Computed values

Within DFT-r2SCAN, monoclinic silver nickel palladium oxide AgNiPd₂O₆ (C2/m) is found to have a bulk modulus of 80 GPa.

AgSc7B24O48 (P1) was studied in DFT-r2SCAN, where its bulk modulus equals 41 GPa.

Within DFT-PBEsol, cubic HfNi₄Pd intermetallic (F4̄3m) is found to have a bulk modulus of 218 GPa.

Within DFT-r2SCAN, tetragonal Ni₆SiS₂ (I4mm) is found to have a bulk modulus of 157 GPa.

zinc-blende MgSe (F4̄3m) was studied in r2SCAN+rVV10, where its bulk modulus equals 51 GPa. When MgSe (Fm-3m) is measured, the bulk modulus is 62.8 GPa (powder, energy-dispersive X-ray diffraction under pressure).

Within r2SCAN+rVV10, triclinic Ca₁₆Mg₇MnBi₁₆ intermetallic (P1) is found to have a bulk modulus of 33 GPa.

Within r2SCAN+U, tetragonal SrCo₂As₂O₈ (I4₁cd) is found to have a bulk modulus of 99 GPa.

Within r2SCAN+rVV10, tetragonal cadmium gallium tin arsenide CdGa₂SnAs₄ (I4̄) is found to have a bulk modulus of 66 GPa.

Within r2SCAN+rVV10, orthorhombic Sr₃Cu₄Zn₄ intermetallic (Immm) is found to have a bulk modulus of 55 GPa.

Within DFT-r2SCAN, orthorhombic ruthenium aluminum germanide Ru₃Al₂Ge (Cmmm) is found to have a bulk modulus of 231 GPa.

Within DFT-r2SCAN, K2TeSe3 (P21/c) is found to have a bulk modulus of 11 GPa.

Within DFT-r2SCAN, tetragonal LiCuIn₄ intermetallic (I4/mcm) is found to have a bulk modulus of 50 GPa.

Within DFT-r2SCAN, GaAlP2 (P-4m2) is found to have a bulk modulus of 89 GPa.

Zr2Mo2C3 (C2/m) was studied in DFT-PBEsol, where its bulk modulus equals 216 GPa.

rhombohedral KPO₂NH (R3̄) was studied in DFT-r2SCAN, where its bulk modulus equals 36 GPa.

Within r2SCAN+rVV10, tetragonal calcium lanthanum tin nitride Ca₂LaSnN (P4/mmm) is found to have a bulk modulus of 68 GPa.